Computed values

| Crystal | Space group | Case | Functional | Result | observed |
|---|---|---|---|---|---|
| SiO2 | P6_222, #180 | uniaxially strained by +0.5% along [1-100] | r2SCAN | a-axis length 5.080 angstrom; lattice constant c 5.530 angstrom; density 2.429 g/cm^3; nearest-neighbor distance averaged over all atoms 1.609 angstrom; smallest first-neighbour distance of oxygen 1.609 angstrom; distance from O to its farthest first-shell neighbor 1.610 angstrom | unstrained SiO2 (β-quartz, P6222): a = 5.02, c = 5.48 Å, density 2.53 g/cm³ |
| Cs2CuBiBr6 | P4/mmm | - | PBEsol | a-axis length 5.598 angstrom; lattice constant c 10.73 angstrom; density 5.026 g/cm^3; nearest-neighbor distance averaged over all atoms 2.875 angstrom | - |
| InGaAl2N4 | Cm | +1.6% biaxial strain in the (001) plane | PBE | a-axis length 12.14 angstrom; unit-cell parameter b 3.304 angstrom; lattice constant c 5.629 angstrom; density 4.927 g/cm^3; nearest-neighbor distance averaged over all atoms 1.957 angstrom; smallest first-neighbour distance of aluminum 1.898 angstrom | - |
| ordered PtS0.5Se1.5 | Cm, #8 | - | rev-vdW-DF2 | a-axis length 11.87 angstrom; unit-cell parameter b 3.734 angstrom; lattice constant c 6.461 angstrom; density 9.115 g/cm^3; nearest-neighbor distance averaged over all atoms 2.479 angstrom; β angle of the conventional unit cell 123.0 deg | - |
| Ba2NbTiO6 | P4/mmm, #123 | - | PBEsol | a-axis length 4.038 angstrom; lattice constant c 8.066 angstrom; density 6.458 g/cm^3; nearest-neighbor distance averaged over all atoms 2.174 angstrom; smallest first-neighbour distance of titanium 2.017 angstrom; distance from Ti to its farthest first-shell neighbor 2.019 angstrom | - |
| BeZr2Co5C2 | P4/mbm, #127 | - | PBE | a-axis length 8.512 angstrom; lattice constant c 2.995 angstrom | - |
| Ge2N2O | Cmc2_1, #36 | biaxial ε∥ = -1.2%, (100) plane | PBEsol | a-axis length 9.420 angstrom; unit-cell parameter b 5.726 angstrom; lattice constant c 5.081 angstrom; density 4.587 g/cm^3; nearest-neighbor distance averaged over all atoms 1.802 angstrom; smallest first-neighbour distance of oxygen 1.782 angstrom | Ge2N2O (Cmc21): a = 9.312, b = 5.755, c = 5.105 Å (time-of-flight neutron diffraction, on the paper's own axes) |
| ordered Si0.5Ge0.3Sn0.2 | R3m, #160 | - | PBEsol | a-axis length 3.997 angstrom; lattice constant c 50.28 angstrom; density 4.266 g/cm^3; nearest-neighbor distance averaged over all atoms 2.437 angstrom; smallest first-neighbour distance of germanium 2.396 angstrom; distance from Ge to its farthest first-shell neighbor 2.633 angstrom | - |